Simulation summary

* MoYO3 (Pnma), transition: Néel: HSE06 fit to orders, Monte Carlo T_N from exchange constants fitted to HSE06 energies of spin configurations 267 K
* FeTiO3 (P-1), transition: Néel: HSE06 fit to orders, Monte Carlo T_N from exchange constants fitted to HSE06 energies of spin configurations 38 K [lab value: FeTiO3 (R-3): Néel temperature 58 K]